Within PET-OMat-S (machine-learned potential), Pb4SSe2Te (space group R3m) (remark: without LO-TO splitting) is found to have a top zone-centre optical mode of 187 cm-1.
LiAgGa<sub>2</sub> (space group Fm-3m) was studied in SevenNet-l3i5 (machine-learned potential) (remark: without LO-TO splitting), where its top zone-centre optical mode equals 238 cm-1.
MoRh (space group R-3m) (+2% (0001) biaxial strain) was studied in DFT-PBEsol (remark: without LO-TO splitting), where its top zone-centre optical mode equals 174 cm-1.
Within PET-MAD-S 1.6 (machine-learned potential), TiSn<sub>3</sub>O<sub>8</sub> (space group Immm) (uniaxial strain ε = -4.5% along [100]) (remark: without LO-TO splitting) is found to have a top zone-centre optical mode of 783 cm-1.
greenockite (cadmium(II) sulfide) was studied in optB88-vdW (remark: without LO-TO splitting), where its top zone-centre optical mode equals 290 cm-1. As measured, CdS (F-43m) has a highest zone-centre phonon of 246 cm⁻¹ (film, 4.1 nm, 100 K, in situ resonant Raman).
Within DFT-PBE, δ′-NbN (space group P63/mmc) (+0.5% biaxial strain in the (0001) plane) (remark: without LO-TO splitting) is found to have a top zone-centre optical mode of 634 cm-1.
Within r2SCAN+rVV10, InScAsCl (space group R3m) (under 8 GPa pressure) (remark: without LO-TO splitting) is found to have a top zone-centre optical mode of 413 cm-1.
Within MACE-MPA-0 (machine-learned potential), HfW<sub>2</sub>CN<sub>2</sub> (space group P-3m1) (remark: without LO-TO splitting) is found to have a top zone-centre optical mode of 440 cm-1.
rutile-type silicon dioxide (uniaxially strained by +2.4% along [110], zero transverse strain) was studied in DFT-PBEsol (remark: without LO-TO splitting), where its top zone-centre optical mode equals 901 cm-1. Experiment gives unstrained SiO2 (rutile (stishovite), P42/mnm) a highest zone-centre phonon of 967 cm⁻¹ (Raman scattering).
InAlAsBi (space group Pmm2) was studied in PBE+D3 (remark: without LO-TO splitting), where its top zone-centre optical mode equals 309 cm-1.
Within GFN1-xTB (tight binding), wurtzite indium(III) phosphide (space group P6<sub>3</sub>mc) (uniaxial strain ε = +4.5% along [0001]) (remark: without LO-TO splitting) is found to have a top zone-centre optical mode of 326 cm-1. Experiment gives unstrained InP (zinc blende (B3), F-43m) a highest zone-centre phonon of 306.9 cm⁻¹ (confocal micro-Raman).
Within DFT-PBEsol, PbGe (space group P6<sub>3</sub>mc) (remark: without LO-TO splitting) is found to have a top zone-centre optical mode of 186 cm-1.
MgSnN2 (space group P3m1) (at 10 GPa) was studied in DFT-PBEsol (remark: without LO-TO splitting), where its top zone-centre optical mode equals 695 cm-1.
ordered Cd<sub>0.5</sub>Hg<sub>0.5</sub>Te (space group P3m1) (under 4 GPa pressure) was studied in Stillinger-Weber (force field) (remark: without LO-TO splitting), where its top zone-centre optical mode equals 213 cm-1.
rock-salt niobium(IV) carbide (space group Fm-3m) was studied in optB86b-vdW (remark: without LO-TO splitting), where its top zone-centre optical mode equals 532 cm-1. Measurements on NbC (Fm-3m) find a zone-centre TO phonon of 17 THz (zone-centre optical mode, TO and LO not distinguished).
Within r2SCAN+D4, wurtzite aluminum antimonide (remark: without LO-TO splitting) is found to have a top zone-centre optical mode of 329 cm-1. As measured, AlSb (F-43m) has a highest zone-centre phonon of 319 cm⁻¹ (infrared reststrahlen reflectivity).